Computed values

- thallium(I) sulfide (#146): RPBE V/N 48.0 Å^3/atom [lab value: volume = 28.71 Å³/atom (diffraction)]
- brunogeierite (iron orthogermanate): BEEF-vdW V/N 10.9 Å^3/atom [lab value: volume = 10.63 Å³/atom (diffraction)]
- cuprostibite (dicopper antimonide): PBE+D3 V/N 15.7 Å^3/atom [lab value: volume = 16.28 Å³/atom (diffraction)]
- zinc bromide (#142): r2SCAN meta-GGA V/N 31.3 Å^3/atom [lab value: volume = 29.42 Å³/atom (diffraction)]
- Ce1 Rh3 (#221): rVV10 V/N 17.3 Å^3/atom [lab value: volume = 16.28 Å³/atom (diffraction)]
- C (Fd-3m): LAK V/N 5.7 Å^3/atom [lab value: volume = 5.67 Å³/atom (313 K, diffraction)]
- Rb4Ge(P2Se6)2 (Pca21): vdW-DF2 V/N 33.2 Å^3/atom [lab value: volume = 30.18 Å³/atom (293 K, diffraction)]
- Ni2ZrSn (Fm-3m): optB88-vdW V/N 15.7 Å^3/atom [lab value: volume = 15.45 Å³/atom (diffraction)]